compound & space group & case & method & remark & result & experiment \\
\hline
NaScSi₂O₆ pyroxene & - & - & DFT-r2SCAN & - & energy of formation -3.16 eV/atom & - \\
Rb₂Ba₄Mn₅TeO₁₈ & R-3m & - & r2SCAN+U & - & shear modulus 52 GPa; Young's modulus 133 GPa & - \\
La₃YTe₆ & R3 & - & r2SCAN+rVV10 & - & density 5.34 g/cm³; energy above competing phases 117 meV/atom; cohesive energy 4.93 eV/atom & - \\
CaGdPt2 & P4/mmm & - & DFT-r2SCAN & - & mean energy of a set of vacancies 1.14 eV & - \\
Pd3AuNb2Te12 & C2/m & - & r2SCAN+rVV10 & - & elongation of the equilibrium shape 1.29; flatness of the equilibrium shape 2.49; share of the equilibrium shape on its main form of face 50 %; mean surface energy of the equilibrium shape 0.39 J/m²; formation energy of a 5 nm particle -0.240 eV per atom; sphericity of the equilibrium shape 0.76 & - \\
TiMnSi & P-62m & - & DFT-r2SCAN & - & density 5.07 g/cm³; energy above competing phases -94 meV/atom; cohesive energy 4.85 eV/atom; states at Fermi level 0.44 per eV per atom & - \\
La₂H₂TeF₂ & R-3m & - & DFT-HSE06 & - & net moment 0.00 μB/atom & - \\
B3 BeS & - & - & DFT-HSE06 & - & net moment 0.00 μB/atom & - \\
HfZr₃TiTcSe₁₂ & P1 & - & r2SCAN+rVV10 & - & lead of parallel spins over the best other order -28 meV per magnetic atom & - \\
VO(AsO₄) & P2₁/c & - & r2SCAN+rVV10 & - & electron self-trapping energy 0.60 eV; depth of the self-trapped electron's level 1.33 eV; self-trapping energy of an electron on a metal or metalloid 0.60 eV & - \\
Pr₂SiO₄Te & Pbcm & - & DFT-HSE06 & 4f levels left out & calculated least direct gap 2.88 eV; calculated band gap with spin-orbit coupling 2.80 eV & - \\
NaCl-type YH & - & - & DFT-r2SCAN & - & volume 15.1 Å³/atom & - \\
Mg₇AlSbTe₇ & Pmm2 & - & r2SCAN+rVV10 & - & density 3.83 g/cm³; energy above competing phases 30 meV/atom; cohesive energy 3.20 eV/atom & - \\
NaGdAu₁₄Se₁₆ & C2/m & - & DFT-HSE06 & - & calculated band gap 0.41 eV & - \\
LaYO2(O2) & Cm & - & DFT-HSE06 & - & calculated band gap 5.52 eV & - \\
NiCu16ZnGe6 & Pm & (001) surface, no spin & DFT-r2SCAN & - & surface energy 1.01 J/m2 & - \\
Ni₃Al₂Si₃ & R-3m & - & DFT-r2SCAN & - & volume 12.9 Å³/atom & - \\
PbSn₃Nb₄O₁₂F₄ & P-1 & - & r2SCAN+rVV10 & - & exfoliation energy 35.3 meV/Å²; exfoliation energy without the dispersion term 18.7 meV/Å² & - \\
tetragonal PbTiO3 & P4mm & (001) surface, another cut & DFT-r2SCAN & may be polar & surface energy 2.24 J/m2 & - \\
ordered Hf₀.₅Ti₀.₅Fe & Fm-3m & - & DFT-r2SCAN & - & bulk modulus 192 GPa & - \\
Tm2Ru3Ge5 & Ibam & (101) surface & DFT-r2SCAN & - & surface energy 1.32 J/m2 & - \\
TaOI3 & C2/m & (20-1) surface & r2SCAN+rVV10 & - & surface energy 0.13 J/m2 & - \\
NdRhO₃ & Cmcm & - & DFT-r2SCAN & - & volume 11.9 Å³/atom & NdRhO3 (Pnma): volume = 12.01 Å³/atom (294 K, diffraction) \\
Sr₄Ti₃Nb₂O₁₅ & R-3m & - & the study of doping limits (r2SCAN, against HSE06's band edges) & - & p-type doping limit above the valence-band top 2.34 eV & - \\